Computed values

Within PBEsol, hematophanite (Pb4Fe3O8Cl) (at 6 GPa) (remark: doubtful) is found to have a V/N of 13.2 Å3/atom. As measured, Pb4Fe3O8Cl (P4mm) at ambient pressure has a volume of 14.70 Å³/atom (diffraction).